{"formula": "Al4Pt2Mg3", "sg": "C2/m, No. 12", "xc": "SevenNet-0 (machine-learned potential)", "VRH shear modulus G [GPa]": 24.12, "Young's modulus (Voigt–Reuss–Hill average) [GPa]": 65.87, "ν_VRH": 0.365, "polycrystalline longitudinal sound velocity [km/s]": 4.282, "isotropic aggregate V_S [km/s]": 1.973, "elastic Debye temperature θ_D [K]": 257.4}
{"formula": "weberite-type CrNiNa2F7", "case": "(001) biaxial strain, ε = -1%", "xc": "GGA-PBEsol", "average volume per atom [Å³/atom]": 12.1, "experiment": "unstrained CrNiNa2F7 (Imma): volume 12.37 Å³/atom (diffraction)"}
{"formula": "LaSr3Pd", "sg": "I4mm", "xc": "HSE03", "remark": "doubtful: the average over energy may be far from the value at the Fermi level itself, and can even change the other way", "D(E) averaged from about 0.2 eV below to about 0.2 eV above E_F [states/eV per atom]": 0.909}
{"formula": "Al2PdPt3Y2", "sg": "P3m1, No. 156", "case": "uniaxial [0001] strain of -0.5%", "xc": "vdW-DF2", "average volume per atom [Å³/atom]": 20.3}
{"formula": "GaRe2C", "sg": "P63/mmc, No. 194", "xc": "r²SCAN", "average volume per atom [Å³/atom]": 12.5}
{"formula": "CsOsF6", "sg": "R-3m", "xc": "GGA-PBEsol", "remark": "without LO-TO splitting", "highest Γ-point phonon frequency [cm⁻¹]": 665}
{"formula": "Mn2CaRb2Te4", "sg": "C2/m, No. 12", "case": "in the unit cell of Cs2CaMn2Te4", "xc": "r²SCAN", "largest atomic spin magnetic moment [μ_B]": 4.323}
{"formula": "Sc8Si4TeSe3", "sg": "R-3m, No. 166", "xc": "PET-OMat-S (machine-learned potential)", "average volume per atom [Å³/atom]": 21.3}
{"formula": "Ru3Co2", "sg": "I4/mmm", "xc": "LDA", "D(E) averaged from about 0.2 eV below to about 0.2 eV above E_F [states/eV per atom]": 1.277, "DOS spin polarization near E_F [%]": -8.72, "largest atomic spin magnetic moment [μ_B]": 0.981, "magnetocrystalline anisotropy energy (positive for an easy axis) [meV/atom]": -0.027, "MAE density (easy axis if positive) [MJ/m³]": -0.366, "orbital contribution to the magnetic moment of the most magnetic element [μ_B]": 0.041}
{"formula": "Ti2CoMg", "sg": "F-43m", "xc": "PBEsol+SOC", "D(E) averaged from about 0.2 eV below to about 0.2 eV above E_F [states/eV per atom]": 1.278, "largest atomic spin magnetic moment [μ_B]": 0.799, "largest absolute orbital contribution to an atom's magnetic moment [μ_B]": 0.028}
{"formula": "Co5Pt4Ni", "sg": "P3m1", "xc": "r²SCAN", "net magnetization [Bohr magnetons per atom]": 1.18}
{"formula": "NiTa7", "sg": "Im-3m, No. 229", "xc": "BEEF-vdW", "bulk modulus K [GPa]": 194}
{"formula": "beta-ZrSi", "case": "-3% strain along the [001] axis, no transverse cell relaxation", "xc": "r²SCAN", "D(E) averaged from about 0.2 eV below to about 0.2 eV above E_F [states/eV per atom]": 0.243, "avg. Fermi velocity v_F [10⁵ m/s]": 5.463, "E(ε) − E(0) [meV/atom]": 13.98, "longitudinal stress in uniaxial tension (+) or compression (−) [GPa]": -8.838}
{"formula": "InPdPtPr", "sg": "P63mc, No. 186", "xc": "GGA-PBEsol", "average volume per atom [Å³/atom]": 20.4}
{"formula": "Mo4TaNb3", "sg": "P4/mmm, No. 123", "xc": "LDA", "remark": "doubtful: it includes the strain energy of another functional's geometry", "heat of formation [eV atom⁻¹]": -0.13}
{"formula": "InAlGa4Sc2O12", "sg": "C2, No. 5", "case": "uniaxial [100] strain of +1%", "xc": "GGA-PBEsol", "average electron effective mass [m₀]": 0.34}
{"formula": "Mo2AgYO8", "sg": "P-3m1, No. 164", "xc": "r²SCAN", "calculated minimum direct band gap [eV]": 3.534}
{"formula": "NbK2Cl2Br4", "sg": "C2/m, No. 12", "xc": "MACE-MPA-0 (machine-learned potential)", "remark": "without LO-TO splitting", "highest Γ-point phonon frequency [cm⁻¹]": 278}
{"formula": "CoNi3", "sg": "P63/mmc, No. 194", "case": "(0001) biaxial strain, ε = +1.2%", "xc": "HSE", "calculated electronic band gap [eV]": 0.00}
{"formula": "Mg2Cd2SSe3", "sg": "P3m1, No. 156", "xc": "PET-OMAD-S (machine-learned potential)", "VRH shear modulus G [GPa]": 13.61, "Young's modulus (Voigt–Reuss–Hill average) [GPa]": 37.47, "C11 [GPa]": 70.40, "C12 [GPa]": 45.14, "C13 [GPa]": 37.06, "C33 [GPa]": 76.65}
{"formula": "VZr2S2Se4", "sg": "P3m1, No. 156", "xc": "vdW-DF2", "remark": "doubtful: it includes the strain energy of another functional's geometry", "heat of formation [eV atom⁻¹]": -1.26}
{"formula": "Al2Mg6Sr", "sg": "P4/mmm, No. 123", "case": "(001) biaxial strain, ε = -0.75%", "xc": "GGA-PBEsol", "average volume per atom [Å³/atom]": 23.8}
{"formula": "Ga3Al3Mn2", "sg": "C222, No. 21", "case": "under biaxial strain of +2.4% in the (001) plane, other dimensions fixed", "xc": "HSE", "calculated electronic band gap [eV]": 0.00}
{"formula": "CO2 phase I", "case": "+3% strain along the [110] axis, no transverse cell relaxation", "xc": "HSE06+D3", "average distance from each atom to its closest neighbor [Å]": 1.162, "shortest O–neighbor distance in the first coordination shell [Å]": 1.162, "d_max from O to its first coordination shell [Å]": 1.162}